First-principles data

* HfTi7Si8 [#8], -0.8% [010] uniaxial strain: LDA density of states within about 0.4 eV of the Fermi energy 0.384 states/eV per atom, energy relative to the unstrained structure 0.751 meV per atom, axial stress under uniaxial loading (tensile positive) -1.812 GPa
* h-HoMnO3: PBE+U atomic volume 13 Å3/atom [experiment: volume = 12.43 Å³/atom (diffraction)]
* TiMn2 Laves phase, -2.25% (0001) biaxial strain, out-of-plane dimension fixed: r²SCAN density of states within about 0.4 eV of the Fermi energy 1.158 states/eV per atom, energy relative to the unstrained structure 22.63 meV per atom, average in-plane stress (σ_xx + σ_yy)/2 (tensile > 0) -13.37 GPa
* CoCaCr4O8 [#216]: r²SCAN (remark: not the ground state) atomic volume 11 Å3/atom